Computed values

According to WC, GaRhIrTi [#216] has a density of states within about 0.2 eV of the Fermi level of 0.983 states/eV per atom and a mean Fermi velocity of 2.343 10⁵ m/s.
According to DFT-r2SCAN, CsKHgF6 [P3m1] (on the lattice of CsRbHgF6) (remark: doubtful: the average over energy may be far from the value at the Fermi level itself, and can even change the other way) has a density of states within about 0.2 eV of the Fermi level of 1.036 states/eV per atom.
At the DFT-PBEsol level, ZnAu₂Sr₂Si₅ [#38] (-0.5% uniaxial strain parallel to [100]) shows a density of states within about 0.2 eV of the Fermi level of 0.364 states/eV per atom, an energy relative to the unstrained cell of 0.110 meV/atom and a uniaxial stress, positive in tension of -0.354 GPa.
According to DFT-HSE06, Sc3NiCu2 [Cmmm] (+3% biaxial strain in the (001) plane) has a density of states within about 0.2 eV of the Fermi level of 0.508 states/eV per atom and a mean in-plane stress, positive in tension of 5.031 GPa.
At the DFT-r2SCAN level, Al₃Ru₂Ti [#123] (at the lattice parameters of TiCo₂Al₃) shows a density of states within about 0.2 eV of the Fermi level of 0.688 states/eV per atom, a Drude plasma energy (mean over directions) of 5.495 eV, a Drude plasma energy (in the basal plane) of 5.892 eV, a Drude plasma energy (along c) of 4.600 eV, a resistivity times mean free path, ρλ (mean over directions) of 8.442 10⁻¹⁶ Ω m² and a resistivity times mean free path, ρλ (in the basal plane) of 7.278 10⁻¹⁶ Ω m².
According to TPSS, Mo₃Ti₂Ta [#123] has a density of states within about 0.2 eV of the Fermi level of 1.530 states/eV per atom.
According to DFT-HSE06, WC-type niobium nitride ([112̄0], [11̄00] shear strain component = +1.5%) has a density of states within about 0.2 eV of the Fermi level of 0.029 states/eV per atom, an energy relative to the unstrained cell of 1.608 meV/atom and a shear stress of 3.233 GPa.
At the DFT (LDA) level, Ag₂Cu₃Ni [#164] shows a density of states within about 0.2 eV of the Fermi level of 0.447 states/eV per atom.
According to DFT-r2SCAN, Al₂Ag₂La [#139] (+1.5% isotropic strain within the (110) plane) has a density of states within about 0.2 eV of the Fermi level of 0.590 states/eV per atom, an energy relative to the unstrained cell of 3.467 meV/atom and a mean in-plane stress, positive in tension of 1.671 GPa.
According to vdW-DF2, L12 trinickel aluminide (+1% uniaxial strain parallel to [001]) has a density of states within about 0.2 eV of the Fermi level of 0.958 states/eV per atom, a mean Fermi velocity of 2.309 10⁵ m/s, a spin polarisation near the Fermi level of -44.62 %, a largest spin moment on one atom of 0.248 μB, an energy relative to the unstrained cell of 0.365 meV/atom and a uniaxial stress, positive in tension of 1.048 GPa. Measurements on unstrained Ni3Al (cubic Cu3Au type (L1_2), Pm-3m) find an ordered moment of 0.075 μB (for Ni, magnetisation).
At the GAM level, Co₂MoB₂ [#139] (at the lattice parameters of NbCo₂B₂) shows a density of states within about 0.2 eV of the Fermi level of 0.735 states/eV per atom.
According to DFT-HSE06, Cu4AgAl5 [P4/mmm] has a density of states within about 0.2 eV of the Fermi level of 0.254 states/eV per atom.